Calculated properties

B2 LaMg (#221) (biaxially strained by -1% in the (001) plane) was studied in PET-OMAD-S (machine-learned potential) (remark: without LO-TO splitting), where its highest optical phonon frequency at Γ equals 193 1/cm.

TiO2 (P42/nmc) (on the lattice of HfO2) was studied in PBEsol (remark: without LO-TO splitting), where its highest optical phonon frequency at Γ equals 577 1/cm. Experimentally, unstrained TiO2 (rutile, P42/mnm) has a highest zone-centre phonon of 826 cm⁻¹ (B2g, highest Raman-active mode).

GaInSe₂ (#160) was studied in PET-MAD-S 1.6+D3(BJ) (machine-learned potential) (remark: without LO-TO splitting), where its highest optical phonon frequency at Γ equals 269 1/cm.

Te-I (under biaxial strain of +1% in the (0001) plane, other dimensions fixed) was studied in PBEsol (remark: without LO-TO splitting), where its highest optical phonon frequency at Γ equals 126 1/cm. Experiment gives unstrained Te (trigonal, P3121) a highest zone-centre phonon of 140 cm⁻¹ (300 K, Raman scattering).

Mg2Pb2Se3Te (P3m1) was studied in PBE (remark: without LO-TO splitting), where its highest optical phonon frequency at Γ equals 277 1/cm.

Ga₄Na (#139) (+1% [001] uniaxial strain) was studied in AM05 (remark: without LO-TO splitting), where its highest optical phonon frequency at Γ equals 242 1/cm.

A two-dimensional (2D) nanosheet of SSeTi was studied in PBEsol (remark: without LO-TO splitting), where its highest optical phonon frequency at Γ equals 371 1/cm.

Within PBEsol, AlGaInN₄Sc (#10) (remark: without LO-TO splitting) is found to have a highest optical phonon frequency at Γ of 637 1/cm.